| compound | symmetry | system | method | remark | result | experiment |
|---|---|---|---|---|---|---|
| Hf2Rh | I4/mcm, no. 140 | - | LDA | doubtful: it includes the strain energy of another functional's geometry | ΔHf -0.6 eV/atom | Hf2Rh (Fd-3m): formation enthalpy -201 kJ/mol, or -0.693 eV per atom (give or take 0.016) |
| SrSnO3 | Imma | -4.5% biaxial strain in the (001) plane | PBEsol | - | strain energy 51.81 meV/atom; direction-averaged in-plane stress σip (positive for tension) -14.61 GPa | - |
| Co3Ni2Si10 | Immm, no. 71 | -1.2% uniaxial deformation along [100] | PET-OMat-S (machine-learned potential) | - | cell volume per atom 13 Å³/atom | - |
| Ni4GeSi3 | R3, no. 146 | +1.2% isotropic strain within the (0001) plane | LDA | - | N(E) within ~0.2 eV of EF 0.363 states/eV per atom | - |
| Ta4OsFe2Ir | R-3m | - | PBE | - | total magnetic moment per atom 0.4 μB per atom | - |
| BeGeAs2 | R3m, no. 160 | - | LDA | - | ΔHf -0.1 eV/atom | - |
| MoIrSi | F-43m, no. 216 | constrained to the MoCoSi lattice | PBE | - | N(E) within ~0.2 eV of EF 0.616 states/eV per atom | - |
| sodium metatantalate | R3c, no. 161 | - | PBE | - | cell volume per atom 12 Å³/atom | NaTaO3 (Pnma): volume 11.74 Å³/atom (diffraction) |
| FeCo2Pt2 | I4/mmm, no. 139 | constrained to the FeCo2Ni2 lattice | RPBE | - | total magnetic moment per atom 1.2 μB per atom | - |
| CsInO2 | P6_3/mmc, no. 194 | under an applied pressure of 4 GPa | PBE | - | hole effective mass (harmonic mean over directions) 0.867 m_e | - |
| Rh2O3 | R-3c | +3% biaxial strain in the (0001) plane, other dimensions held | r2SCAN+D3(BJ) | without LO-TO splitting | ω_max(Γ) 569 cm⁻¹ | - |
| Fe2Pt2PdNi3 | Pmm2, no. 25 | [001] axis strained by -4.5%, remaining dimensions unchanged | PBEsol | - | N(E) within ~0.2 eV of EF 0.881 states/eV per atom; spin polarization near EF -57.02 %; maximum atom-resolved spin moment 2.976 Bohr magnetons; strain energy 27.01 meV/atom; uniaxial stress (tension positive) -15.72 GPa | - |